| Compound | Space group | System | Method | Computed energy gap [eV] | experiment |
|---|---|---|---|---|---|
| Mo<sub>3</sub>TeSe<sub>5</sub> | - | sheet | PBE0@PBE | 2.5 | - |
| LiI | - | (110) film, about 10 Å thick | DFT-LDA | 3.4 | - |
| ordered In<sub>0.8</sub>Al<sub>0.2</sub>As (11-20) | No. 160 | film 8.6 angstroms in thickness | RPBE | 1.2 | - |
| Ga<sub>2</sub>AlPSb<sub>2</sub> (11-20) | No. 156 | film 8.4 angstroms in thickness | GGA-PBE | 0.8 | - |
| ordered Sn<sub>0.5</sub>Ge<sub>0.5</sub>Te (11-20) | No. 12 | film 8.6 angstroms in thickness | GGA-PBEsol | 0.3 | - |
| Sb<sub>2</sub>Se<sub>3</sub> | No. 62 | sheet, 1L | HSE06@PBE | 1.3 | bulk Sb2Se3 (Pnma): band gap 1.2 eV (300 K) |
| CaCl2-type CaBr<sub>2</sub> (0 0 1) | - | film 8.6 angstroms in thickness | GGA-PBEsol | 4.5 | - |
| ordered Mo<sub>0.5</sub>W<sub>0.5</sub>S<sub>2</sub> | No. 8 | sheet, 1L | HSE06@PBE | 2.4 | Mo0.5W0.5S2 (alloy, P63/mmc): band gap 2.2 eV (1 layer, 300 K, scanning tunnelling spectroscopy) |
| NiCu | - | (001) film, about 8 Å thick ({311} on the underlying cubic axes) | DFT-LDA | 0.0 | - |
| TiSnSe<sub>4</sub> | No. 10 | - | r2SCAN+SOC | 0.0 | - |
| cubic SrF<sub>2</sub> (1 1 0) | - | film 10.2 angstroms in thickness | HSE06@PBE | 7.5 | - |
| As<sub>2</sub>Se<sub>3</sub> | No. 12 | sheet, 1L | r2SCAN+D4 | 1.0 | bulk As2Se3 (amorphous): optical gap 1.76 eV (298 K, Tauc gap) |